Task: estimate the SCAN+rVV10 result for IrNi2Si4 (iridium nickel silicide) (R-3m, rhombohedral).
Answer: atomic volume 13.2 Å³/atom

Task: estimate the PET-OMat-S (machine-learned potential) result for Nb5MoSn2 (P-4m2).
Answer: atomic volume 18.5 Å³/atom

Q: What does DFT (PBEsol) give for MgLa3Ru intermetallic (Pm-3m, cubic) (-0.5% biaxial strain parallel to (001))?
A: The atomic volume is 32.2 Å³/atom.

Q: What does PET-OMAD-S (machine-learned potential) give for 2H-LiTaS2?
A: The atomic volume is 15.3 Å³/atom.

Q: What does rVV10 give for Ti5SSe9 (P3m1)?
A: The atomic volume is 22.1 Å³/atom.

Q: What does DFT (PBEsol) give for Ga2Al2N3P (Cm, monoclinic) (-2% [001] uniaxial strain)?
A: The atomic volume is 12.8 Å³/atom.

Task: estimate the SevenNet-l3i5 (machine-learned potential) result for EuAgTeF (P4/nmm, tetragonal).
Answer: atomic volume 22.7 Å³/atom

Task: estimate the DFT (r2SCAN) result for In5Ga3N4As4 (R3m).
Answer: atomic volume 19.7 Å³/atom

Task: estimate the PET-OMat-S (machine-learned potential) result for Ti4PdCu intermetallic (I422, tetragonal).
Answer: atomic volume 16.1 Å³/atom

Q: What does DFT (r2SCAN) give for ZrTiSn2Se2 (zirconium titanium tin selenide) (P4mm, tetragonal)?
A: The atomic volume is 21.3 Å³/atom.

Q: What does MACE-MPA-0 (machine-learned potential) give for Au6InO8 (gold indium oxide) (Fm-3m, cubic)?
A: The atomic volume is 17.0 Å³/atom.

Task: estimate the DFT (r2SCAN) result for BaPtSi (barium platinum silicide) (P213, cubic).
Answer: atomic volume 24.8 Å³/atom

Task: estimate the r2SCAN+D4 result for C4H5F3O3 (P-1, triclinic).
Answer: atomic volume 9.6 Å³/atom
In the lab, it shows a volume of 9.98 Å³/atom (100 K, diffraction).

Task: estimate the r2SCAN+D3(BJ) result for CSe2 (carbon diselenide) (P42/mnm, tetragonal) (at 2 GPa).
Answer: atomic volume 25.2 Å³/atom

Task: estimate the PET-OMAD-S (machine-learned potential) result for Cd2Pb2SeTe3 (Fmm2, orthorhombic).
Answer: atomic volume 38.1 Å³/atom

Task: estimate the DFT (r2SCAN) result for Sr2MnO3 (strontium manganese oxide) (C2/c, monoclinic) (remark: not the ground state).
Answer: atomic volume 15.6 Å³/atom